Computed values

## Ni3CuBe2 (P4/mmm)
r²SCAN+rVV10 results
shear modulus: 99 GPa
tensile modulus: 255 GPa

## Y5W2O12 (C2/m)
r²SCAN+U results
remark: the magnetic order is undecided
magnetic moment per atom: 0.05 μB per atom

## BiGaTeO<sub>6</sub> (0001) surface (P312, #149)
PBEsol results
valence band maximum below the vacuum level: 5.43 eV

## Nd4OS4Cl2 (Cmc21)
r²SCAN+rVV10 results
remark: 4f levels left out
calculated bandgap energy: 3.16 eV

## AlNb<sub>3</sub>N<sub>4</sub> (Pm-3m, #221), wavelength: 800, thickness: 10
PBEsol, for the best-conducting or the mean polarisation results
remark: above a zero of ε1 at 3.32 eV that is too damped to count
lowest plasmon energy ħω_p (highest-conductivity or averaged polarization): 20.52 eV

## HfZr<sub>4</sub>C<sub>4</sub> (I4/m, #87)
first-order quasi-harmonic phonons in HSE06 (with r²SCAN's k-mesh correction) results
vibrationally corrected HSE06 volume V at T = 300 K: 14.42 Å³ per atom
fraction of the positive expansion contribution compensated by NTE modes (mode Grüneisen parameter γ<sub>i</sub> < 0) at 300 K, calculated with HSE06: 0.00 %

## CdBeS<sub>2</sub> (Pna2<sub>1</sub>, #33)
r²SCAN+rVV10 results
shear modulus: 34 GPa
tensile modulus: 89 GPa

## kesterite ZnAg₂GeS₄ (I-4)
r2SCAN results
degree of cancellation of the positive thermal expansivity contribution by negative-γ phonon modes at T = 300 K (r2SCAN meta-GGA): 22 %
mean linear thermal expansion coefficient at 300 K within the full quasi-harmonic approximation (r2SCAN): 7.6 ppm/K
adiabatic-to-isothermal elastic relaxation strength at 300 K with the r2SCAN meta-GGA: 5.33 parts per thousand

## ilmenite magnesium metastannate, temperature: 300, grain: 20, mass of: Mg, mass: 118.7
Boltzmann equation in the hybrid HSE06, with Mg's mass set to 118.7 results
⟨κ<sub>l</sub>⟩ (300 K, BTE, HSE06, one element assigned a different mass): 10.41 W m-1 K-1
phonon thermal conductivity κ<sub>ph</sub> in the best heat-conducting direction at 300 K from HSE06 Boltzmann transport, with the mass of one atomic species altered: 10.71 W m-1 K-1
phonon thermal conductivity κ<sub>ph</sub> in the lowest-κ direction at 300 K, from the Boltzmann equation with the HSE06 hybrid functional and a modified mass for one element: 9.82 W m-1 K-1
κ<sub>L</sub>,max/κ<sub>L</sub>,min at 300 K (HSE06 phonon BTE, mass of one element altered): 1.09
HSE06-BTE mean phonon thermal conductivity κ<sub>ph</sub> at 300 K with no isotope disorder and the mass of one element substituted: 10.80 W m-1 K-1
mean relative phonon linewidth at 300 K (BTE, HSE06, one element's mass changed): 1.53 %

## ZrNbC<sub>2</sub> (R-3m, #166)
r2SCAN results
hyperbolic bandwidth: 0.00 eV
chroma in the L*a*b* color space: 12
lightness L*: 62
redness (a*): 1
b* value: -12
minimum plasma frequency over polarization directions: 5.57 eV

## Zr<sub>4</sub>ON<sub>3</sub> (Cmmm, #65)
r2SCAN results
compression modulus: 239 GPa

## BaMn<sub>2</sub>(PO<sub>4</sub>)<sub>2</sub> (R-3, #148)
r²SCAN+U results
shear modulus: 42 GPa
tensile modulus: 104 GPa

## Be2PbSiP4 (I-4)
r2SCAN results
V/N: 18.7 Å³ per atom

## BaSr<sub>3</sub>O<sub>4</sub> (Pm-3m, #221)
HSE06 results
calculated smallest direct band-gap energy E<sub>g</sub>,dir: 3.93 eV

## Sc2Mn3Al (C2), (001) surface
r2SCAN results
workfunction: 3.54 eV

## GdIr (Cmcm, #63)
r2SCAN results
V/N: 21.9 Å³ per atom

## InGa<sub>2</sub>AlO<sub>6</sub> (C2/c, #15)
DD-RSH-CAM with spin-orbit coupling results
calculated bandgap energy: 5.38 eV

## MgGeTeO<sub>6</sub> (P-31c, #163)
Boltzmann equation in r²SCAN results
fraction of the phonon thermal conductivity carried by interband tunneling at 300 K (r2SCAN BTE): 3.23 %
highest-to-lowest directional ratio of lattice thermal conductivity κ<sub>l</sub> at 300 K obtained by solving the BTE with r2SCAN force constants: 2.32
minimum principal component of κ<sub>ph</sub>(300 K) from the BTE at the r²SCAN level: 6.35 W m-1 K-1
mean fractional phonon linewidth at T = 300 K from r²SCAN Boltzmann transport calculations: 1.18 %
average κ<sub>L</sub> (r2SCAN, 300 K): 11.9 W m-1 K-1

## cubic cesium silver antimony bromide
r²SCAN+rVV10 results
ΔE<sub>f</sub>: -1.24 eV/atom

## vanadium dioxide(B) (C2/m, #12)
r²SCAN, at 300 K with vibrations results
phonon-corrected volume V at 300 K from the r2SCAN meta-GGA: 11.35 Å³ per atom
experimental value: volume = 11.42 Å³/atom (diffraction)

## ZnPtO<sub>3</sub> (R-3, #148)
r2SCAN results
volumetric mass density: 9.43 g/cc
formation energy ΔE<sub>cp</sub> relative to the most competing phases: 40 meV atom⁻¹
cohesive energy per atom: 4.12 eV/atom

## Cd<sub>2</sub>GeSiP<sub>4</sub> (I-4, #82)
HSE06 results
largest principal value of the lattice thermal conductivity tensor at 300 K (HSE06, phonon BTE): 14.51 W m-1 K-1

## CuZn<sub>2</sub>GaS<sub>4</sub> (I-42m, #121)
r2SCAN results
lattice thermal conductivity κ<sub>a</sub> at 300 K from r2SCAN BTE calculations: 15.75 W m-1 K-1
r2SCAN lattice thermal conductivity κ<sub>L</sub> in the b direction at 300 K from the phonon Boltzmann equation: 15.75 W m-1 K-1
κ<sub>L</sub> along c at 300 K (r2SCAN-BTE): 16.87 W m-1 K-1
phonon mean-free-path at a normalised accumulated thermal conductivity of 0.5 at 300 K (Peierls–Boltzmann equation, r²SCAN): 308.7 nm
isotopically pure average lattice thermal conductivity at 300 K (r2SCAN, BTE): 16.36 W m-1 K-1
4-phonon to total scattering rate ratio for heat-carrying modes (phonon BTE, r2SCAN, 300 K): 14.5 %

## BaAu<sub>5</sub> (P6/mmm, #191)
r²SCAN+rVV10 results
compression modulus: 101 GPa